Simulation summary

Compound	Symmetry	Case	measured	Functional	Remark	Result
Ti₂AgCu	P4mm	+0.75% biaxial strain parallel to (001)	-	PBE	-	unit-cell parameter a 3.219 Å; unit-cell edge length c 6.142 Å; ρ_calc 6.969 g/cm³; average nearest-neighbour interatomic distance 2.709 Å; d_min(Ti–first shell) 2.654 Å; d_max from Ti to its first coordination shell 3.272 Å
TiMoN₂	P6̄	uniaxial strain ε = +2% along [112̄0]	-	r2SCAN	-	unit-cell parameter a 5.072 Å; unit-cell edge length c 5.647 Å; ρ_calc 6.709 g/cm³; average nearest-neighbour interatomic distance 2.011 Å; d_min(Ti–first shell) 1.953 Å; d_max from Ti to its first coordination shell 2.143 Å
TaSbO₅	Pm	at p = 12 GPa	-	LDA	-	unit-cell parameter a 3.684 Å; b-axis lattice constant 3.636 Å; ρ_calc 7.750 g/cm³
hexagonal silver(I) oxide	-	uniaxial strain ε = +1% along [112̄0]	Ag2O (CdI2 type (C6), P-3m1): a = 3.072, c = 4.941 Å (high-pressure phase); unstrained Ag2O (cubic, Pn-3m): density 7.2 g/cm³ (298 K)	PBE	-	unit-cell parameter a 3.199 Å; unit-cell edge length c 4.968 Å; ρ_calc 8.683 g/cm³; average nearest-neighbour interatomic distance 2.340 Å; d_min(Ag–first shell) 2.340 Å; d_max from Ag to its first coordination shell 2.344 Å
α-HFeO₂	-	-	a = 9.951, b = 3.018, c = 4.598 Å (273 K, diffraction, on the paper's own axes), density 4.37 g/cm³ (goethite, mineral specific gravity)	PBE	-	unit-cell parameter a 10.03 Å; b-axis lattice constant 3.020 Å; unit-cell edge length c 4.662 Å; ρ_calc 4.181 g/cm³; average nearest-neighbour interatomic distance 1.434 Å; d_min(Fe–first shell) 1.882 Å
cadmium tin nitride (CdSnN₂)	R3m	at p = 3 GPa	-	PBEsol	-	unit-cell parameter a 3.482 Å; unit-cell edge length c 17.40 Å; ρ_calc 7.069 g/cm³; average nearest-neighbour interatomic distance 2.069 Å; average distance from the Cd site to its 4 nearest neighbors 2.190 Å
BaSr₂Ti₃O₉	P3̄m1	+0.75% biaxial strain parallel to (0001)	-	PBEsol	-	unit-cell parameter a 5.590 Å; unit-cell edge length c 6.759 Å; ρ_calc 5.449 g/cm³; average nearest-neighbour interatomic distance 2.125 Å; d_min(O–first shell) 1.965 Å; d_max from O to its first coordination shell 1.973 Å
CuPt	P4/mmm	at p = 3 GPa	CuPt (hongshiite, R-3m) at ambient pressure: density 15.75 g/cm³	PBE	-	unit-cell parameter a 2.759 Å; unit-cell edge length c 3.605 Å; ρ_calc 15.65 g/cm³; average nearest-neighbour interatomic distance 2.656 Å; d_min(Pt–first shell) 2.656 Å; d_max from Pt to its first coordination shell 2.759 Å
SnAlAsSe	P4/mmm	-	-	PBE	-	unit-cell parameter a 4.034 Å; unit-cell edge length c 5.662 Å; ρ_calc 5.401 g/cm³; average nearest-neighbour interatomic distance 2.831 Å
CdSnO3	R32	+3% biaxial strain in the (11-20) plane	unstrained CdSnO3 (perovskite type, Pnma): density 7.615 g/cm³ (X-ray cell volume)	PBE	-	unit-cell parameter a 5.739 Å; unit-cell edge length c 15.07 Å; ρ_calc 6.678 g/cm³; average nearest-neighbour interatomic distance 2.143 Å; d_min(Cd–first shell) 2.225 Å; d_max from Cd to its first coordination shell 2.648 Å
Pt₅Ni₃Ge₂Si₆	Pm	uniaxial strain ε = +2.4% along [100]	-	PBE	-	unit-cell parameter a 5.676 Å; b-axis lattice constant 3.494 Å; unit-cell edge length c 11.82 Å; ρ_calc 10.38 g/cm³; average nearest-neighbour interatomic distance 2.389 Å; d_min(Pt–first shell) 2.403 Å
MoRe₃S₄Te₄	R3m	-3% biaxial strain parallel to (0001)	-	PBE	-	unit-cell parameter a 6.956 Å; unit-cell edge length c 18.37 Å; ρ_calc 8.371 g/cm³; average nearest-neighbour interatomic distance 2.491 Å; d_min(S–first shell) 2.341 Å; d_max from S to its first coordination shell 2.349 Å
AlB5N3P3	Amm2	-	-	r²SCAN+D3(BJ)	-	unit-cell parameter a 6.692 Å; b-axis lattice constant 8.942 Å; unit-cell edge length c 5.208 Å; ρ_calc 2.302 g/cm³; average nearest-neighbour interatomic distance 1.611 Å
neodymium oxybromide (NdOBr)	Cmme	uniaxial strain ε = +1.5% along [100]	-	PBEsol	-	unit-cell parameter a 5.618 Å; b-axis lattice constant 5.717 Å; unit-cell edge length c 7.334 Å; ρ_calc 6.772 g/cm³; average nearest-neighbour interatomic distance 2.603 Å; d_min(O–first shell) 2.318 Å
CaNi4B	P6/mmm	-	a = 5.066, c = 6.844 Å (diffraction)	PBE	-	unit-cell parameter a 5.028 Å; unit-cell edge length c 6.839 Å
La2Ru3Fe3Si4	P2/m	-	-	PBEsol	-	unit-cell parameter a 5.281 Å; b-axis lattice constant 7.211 Å; unit-cell edge length c 5.435 Å; ρ_calc 7.763 g/cm³; average nearest-neighbour interatomic distance 2.480 Å; β (conventional cell) 117.2 deg
Zr₃Ti₂O₁₀	C2/m	-	-	PBEsol	-	unit-cell parameter a 12.20 Å; b-axis lattice constant 3.493 Å; unit-cell edge length c 8.440 Å; ρ_calc 5.652 g/cm³; average nearest-neighbour interatomic distance 2.037 Å; β (conventional cell) 120.2 deg
nickel monoaluminide (NiAl)	C2/m	+2% biaxial strain parallel to (010)	unstrained NiAl (B2, Pm-3m): density 5.9 g/cm³	r2SCAN	-	unit-cell parameter a 11.33 Å; b-axis lattice constant 2.660 Å; unit-cell edge length c 5.146 Å; ρ_calc 5.701 g/cm³; average nearest-neighbour interatomic distance 2.460 Å; d_min(Ni–first shell) 2.453 Å
alpha-zinc dichloride	-	-	a = 5.4, c = 10.35 Å (X-ray diffraction)	PBE	doubtful	unit-cell parameter a 5.842 Å
Nb₂Se₃S	-	atomically thin sheet	-	PBEsol	-	unit-cell parameter a 3.391 Å; b-axis lattice constant 5.880 Å; average nearest-neighbour interatomic distance 2.513 Å; vertical height h between the lowest and highest atoms 3.399 Å; d_min(Se–first shell) 2.583 Å; d_max from Se to its first coordination shell 2.606 Å
SnMoSe₄	P3m1	at p = 4 GPa	-	rev-vdW-DF2	-	unit-cell parameter a 3.565 Å; unit-cell edge length c 11.70 Å; ρ_calc 6.843 g/cm³; average nearest-neighbour interatomic distance 2.619 Å; average distance from the Se site to its 3 nearest neighbors 2.620 Å
ZrTi₆N₇	C2/m	-0.75% biaxial strain parallel to (001)	-	PBEsol	-	unit-cell parameter a 9.914 Å; b-axis lattice constant 2.994 Å; unit-cell edge length c 9.087 Å; ρ_calc 5.895 g/cm³; average nearest-neighbour interatomic distance 2.085 Å; d_min(Zr–first shell) 2.192 Å
HfMo₂N₃	P6₃/mmc	-	-	r2SCAN	-	unit-cell parameter a 2.918 Å; unit-cell edge length c 17.20 Å; ρ_calc 10.80 g/cm³; average nearest-neighbour interatomic distance 2.203 Å; d_min(Hf–first shell) 2.243 Å; d_max from Hf to its first coordination shell 2.243 Å
In₂NSb	P4̄m2	at p = 3 GPa	-	r2SCAN	-	unit-cell parameter a 3.913 Å; unit-cell edge length c 6.032 Å; ρ_calc 6.571 g/cm³; average nearest-neighbour interatomic distance 2.361 Å; average distance from the N site to its 4 nearest neighbors 2.225 Å